{"compound": "HfZr2S2Se4", "space_group": "#156", "system": "at 1.5 GPa", "method": "r2SCAN+D3(BJ)", "mean atomic volume [Å³/atom]": 23.5}
{"compound": "ordered W0.5Mo0.5Pt", "space_group": "#123", "method": "OFR2", "density of states within about 0.2 eV of the Fermi energy [states/eV per atom]": 0.796, "average Fermi velocity [10⁵ m/s]": 3.233, "energy relative to the Pmm2 phase [meV/atom]": 68.83}
{"compound": "ordered KMgP0.5Sb0.5", "space_group": "#99", "method": "DFT-r2SCAN", "CBM effective mass [mₑ]": 0.25}
{"compound": "ordered In0.5Al0.5P0.5Sb0.5", "space_group": "#156", "method": "PET-OMat-S (machine-learned potential)", "ΔHf [eV/atom]": -0.22}
{"compound": "Sn3Ge8Pb", "space_group": "#156", "method": "MACE-MPA-0 (machine-learned potential)", "Hill-averaged shear modulus GH [GPa]": 24.76, "aggregate Young's modulus Y (VRH) [GPa]": 64.44, "C11 [GPa]": 86.58, "C12 [GPa]": 41.41, "C13 [GPa]": 30.95, "C33 [GPa]": 106.9}
{"compound": "ScAg2Si2", "space_group": "#139", "method": "DFT-PBEsol", "C33 [GPa]": 197.3, "C44 [GPa]": 47.32, "Hill-averaged Poisson ratio": 0.337, "polycrystalline longitudinal sound velocity [km s⁻¹]": 5.290, "transverse acoustic velocity vT in polycrystalline form [km s⁻¹]": 2.622, "ΘD (elastic) [K]": 340.7}
{"compound": "CdPb5S2Se4", "space_group": "#1", "method": "MACE-MPA-0 (machine-learned potential)", "incompressibility [GPa]": 20}
{"compound": "CuAl2-type FeGe2", "method": "DFT-HSE06", "remark": "doubtful; without LO-TO splitting", "ω_max(Γ) [cm^-1]": 274}
{"compound": "Ti2CrFe", "space_group": "#225", "method": "DFT-PBEsol", "ΘD (elastic) [K]": 467.4}
{"compound": "BaRu2P2", "space_group": "#69", "method": "MS-B86bl", "density of states within about 0.4 eV of the Fermi energy [states/eV per atom]": 0.339}
{"compound": "ordered Ti1.5Hf0.5Cu", "space_group": "#123", "method": "DFT-PBEsol", "density of states within about 0.2 eV of the Fermi energy [states/eV per atom]": 1.118, "spin polarization near the Fermi level [%]": 1.89, "Hill-averaged shear modulus GH [GPa]": 48.68, "aggregate Young's modulus Y (VRH) [GPa]": 129.8, "C11 [GPa]": 186.1, "C12 [GPa]": 86.97}
{"compound": "ordered Rb0.5K0.5Se3", "space_group": "#12", "method": "DFT-r2SCAN", "density of states within about 0.2 eV of the Fermi energy [states/eV per atom]": 0.919}
{"compound": "Sr2ZnGa3Al4", "space_group": "P-4m2", "system": "on the lattice of La2ZnGa3Al4", "method": "DFT-r2SCAN", "300 K lattice-scattering resistivity in the basal plane [micro-ohm cm]": 18.21, "300 K lattice-scattering resistivity along c [micro-ohm cm]": 104.1, "e-ph coupling constant": 0.352, "average distance an electron travels between collisions at room temperature [nm]": 10.48}
{"compound": "BaPdGa3", "space_group": "#107", "method": "optB88-vdW", "density of states within about 0.2 eV of the Fermi energy [states/eV per atom]": 0.483}
{"compound": "InNbO4", "space_group": "#30", "method": "DFT-r2SCAN", "ΔHf [eV/atom]": -2.49}
{"compound": "CdHg2Te3", "space_group": "#36", "method": "DFT-HSE06", "ΔHf [eV/atom]": -0.37}
{"compound": "LaNiAl3", "space_group": "I4mm", "method": "BLYP", "mean atomic volume [Å³/atom]": 20.5}
{"compound": "Y2ZrN3", "space_group": "#164", "method": "DFT-PBEsol", "incompressibility [GPa]": 203}
{"compound": "Y4HfZrN6", "space_group": "C2/m", "method": "DFT-HSE06", "mean atomic volume [Å³/atom]": 13.4}
{"compound": "H", "space_group": "#205", "system": "at 3 GPa", "method": "r2SCAN+D3(BJ)", "remark": "doubtful: two programs disagree under rVV10", "computed energy gap [eV]": 9.00, "experimental value": "H2 (P63/mmc) at ambient pressure: band gap 14.5 eV (vacuum-ultraviolet absorption)"}
{"compound": "AgSbAsF12", "space_group": "#1", "method": "HSE06+D3(BJ)", "density of states within about 0.4 eV of the Fermi energy [states/eV per atom]": 0.161, "mixing energy relative to AgSb2F12 and AgAs2F12 in the P-1 structure [meV/atom]": 1.026}
{"compound": "Sc2O2S", "space_group": "#164", "system": "-3% uniaxial strain along [0001]", "method": "PET-OMat-S+D3(BJ) (machine-learned potential)", "average κL at room temperature [W/m-K]": 17.15, "κL (⊥ c, 300 K) [W/m-K]": 18.43, "phonon thermal conductivity along the c-axis at room temperature [W/m-K]": 14.60, "direction-averaged lattice contribution to the thermal conductivity at room temperature with every element isotopically pure [W/m-K]": 17.30}
{"compound": "CaAsPN4", "space_group": "Cc", "method": "DFT-PBEsol", "mean clamped-ion dielectric constant": 4.915, "polarization-averaged long-wavelength refractive index": 2.217}
{"compound": "Ba2C3", "space_group": "Pnnm", "method": "vdW-DF3-opt1", "mean atomic volume [Å³/atom]": 22.9}